monoclinic Sn<sub>2</sub>Si<sub>5</sub>C (No. 6), Si<sub>C</sub><sup>0</sup>, calculated in a cell of 32 atoms; HISS; D(E) averaged from about 0.4 eV below to about 0.4 eV above E<sub>F</sub> 0.111 states/eV per atom
hexagonal LaPtPdIn (No. 187), Au<sub>Pt</sub>, 1 in every 8 substituted; r2SCAN+rVV10; substitution energy E<sub>sub</sub> 0.51 eV
rhombohedral NaIn<sub>2</sub>BiI<sub>6</sub> (No. 146); MACE-MPA-0 (machine-learned potential); compression modulus 11 GPa
trigonal Cu<sub>2</sub>AsCl (No. 156), (11-20) face, 5.0 Å slab; BLYP; E<sub>vac</sub> − E<sub>VBM</sub> 4.48 eV
tetragonal AgAl<sub>2</sub>In<sub>3</sub>Se<sub>8</sub> (No. 81); DFT (r2SCAN); ΔH<sub>f</sub> -0.76 eV/atom
rhombohedral RbSbTe<sub>2</sub> (No. 160); DFT (PBEsol); lowest zone-center optical phonon frequency (negative if imaginary) 56.51 cm⁻¹
tetragonal ScNbSi (No. 129); DFT (r2SCAN); V/N 18.6 Å³/atom
rhombohedral Hf<sub>4</sub>Zr<sub>3</sub>C<sub>7</sub> (No. 160), Va<sub>C</sub><sup>0</sup> (site 5 of 7), calculated in a cell of 42 atoms; DFT (r2SCAN); D(E) averaged from about 0.4 eV below to about 0.4 eV above E<sub>F</sub> 0.140 states/eV per atom
tetragonal KNa<sub>2</sub>VO<sub>4</sub> (No. 121); PET-OMat-S+D3(BJ) (machine-learned potential); V/N 15.1 Å³/atom
orthorhombic barium vanadium trisulfide, (110) face, 23.0 Å slab; hybrid DFT (HSE06) (remark: doubtful); E<sub>vac</sub> − E<sub>VBM</sub> 4.36 eV
orthorhombic CoPdNi<sub>6</sub> (No. 65), Au<sub>Ni</sub> (site 3 of 3), 1 in every 24 substituted; SevenNet-0 (machine-learned potential); substitution energy E<sub>sub</sub> 0.53 eV
La2Rh2Au (P4/mbm), neutral Au vacancy, 30-atom cell, from the pure elements; DFT (r2SCAN); defect formation enthalpy ΔH<sub>f</sub> 1.91 eV
NaAgF2 (R-3m), (010) surface, 9.8 Å film; DFT (PBEsol); electron affinity 3.50 eV
triclinic W<sub>4</sub>Ni<sub>3</sub> (No. 1), Ti<sub>W</sub> (site 2 of 4), 1 in every 16 substituted; DFT (r2SCAN); D(E) averaged from about 0.4 eV below to about 0.4 eV above E<sub>F</sub> 0.887 states/eV per atom
trigonal In<sub>5</sub>GaP<sub>4</sub>As<sub>2</sub> (No. 156), O<sub>i</sub><sup>0</sup>, 36-atom cell, chemical potentials of the pure elements; DFT (r2SCAN); defect formation enthalpy ΔH<sub>f</sub> -1.47 eV
SrHOI (Pnma), (010) surface, 10.5 Å film; hybrid DFT (HSE06); distance between the top and bottom atomic planes of the slab 9.913 Å; shortest interatomic distance d<sub>min</sub> 0.956 Å
cubic BaRu<sub>4</sub>Sb<sub>12</sub> (No. 204), Ni<sub>Ru</sub>, 1 in every 8 substituted; optPBE-vdW (remark: doubtful: it includes the strain energy of another functional's geometry); substitution energy E<sub>sub</sub> -0.38 eV
rhombohedral SrMgPd<sub>2</sub> (No. 166), (11-20) face, 13.5 Å slab; DFT (PBEsol); surface formation energy 0.97 J m-2
orthorhombic In<sub>4</sub>GaTe<sub>5</sub> (No. 71); PET-MAD-S 1.6 (machine-learned potential) (remark: without LO-TO splitting); ω<sub>max</sub>(Γ) 120 cm⁻¹
VIr2 (I41/amd), (001) surface, 17.3 Å film; r2SCAN+D3(BJ)-ATM; magnetization M 0.17 μB/atom
monoclinic barium bismuth oxyborate (BaBiBO<sub>4</sub>) (No. 12), (110) face, 9.5 Å slab; DFT (r2SCAN); electron affinity 2.56 eV
tetragonal Mn<sub>2</sub>VGeN (No. 140); DFT (PBEsol); ΔH<sub>f</sub> -0.55 eV/atom
pyroxene CaZnGe<sub>2</sub>O<sub>6</sub>, In<sub>Ge</sub>, 1 in every 8 substituted; DFT (r2SCAN); net spin magnetic moment per cell 1 μB; max. atomic spin moment m<sub>s</sub> 0.421 μB
trigonal GaBAs<sub>2</sub> (No. 156), Va<sub>As</sub><sup>0</sup> (next to 3 B and 1 Ga), calculated in a cell of 36 atoms; DFT (r2SCAN); calculated HOMO-LUMO gap 0.000 eV
Sc2CoGa (P4/mmm), neutral Sc-on-Co antisite, 32-atom cell, from the pure elements; hybrid DFT (HSE06) (remark: doubtful: it includes the strain energy of another functional's geometry); defect formation enthalpy ΔH<sub>f</sub> 2.82 eV
Y3PBi2 (P-3m1), neutral P vacancy, 24-atom cell, from the pure elements; vdW-DF-cx (remark: doubtful: it includes the strain energy of another functional's geometry); defect formation enthalpy ΔH<sub>f</sub> 4.24 eV
monoclinic KTaS<sub>5</sub> (No. 14), Va<sub>K</sub><sup>0</sup> (9-fold site), calculated in a cell of 56 atoms; hybrid DFT (HSE06); calculated widest DOS gap near the Fermi level E<sub>F</sub> 2.349 eV; calculated HOMO-LUMO gap 0.000 eV
OsAl, (110) thin film, ca. 11 Å thick, outermost osmium exchanged for ruthenium; DFT (r2SCAN); electron work function 4.79 eV
rhombohedral dilanthanum trisulfide (La<sub>2</sub>S<sub>3</sub>) (No. 167); DFT (PBEsol); V/N 28.5 Å³/atom [expt.: La2S3 (Pnma): volume = 25.78 Å³/atom (diffraction)]
Bi<sub>2</sub>SbGaTe<sub>6</sub>, 2D form; DFT-LDA (remark: doubtful: the cells may differ in a second way, such as a distortion that only some of them made, so their differences needn't come from the stated change); calculated widest DOS gap near the Fermi level E<sub>F</sub> 0.227 eV
trigonal Co<sub>2</sub>In<sub>3</sub> (No. 164), Va<sub>In</sub><sup>0</sup> (11-fold site), calculated in a cell of 30 atoms; DFT (r2SCAN); average outward breathing displacement of the defect's nearest neighbours -0.172 Å
Mg5MnS6 (C2/m); SevenNet-0 (machine-learned potential); compression modulus 67 GPa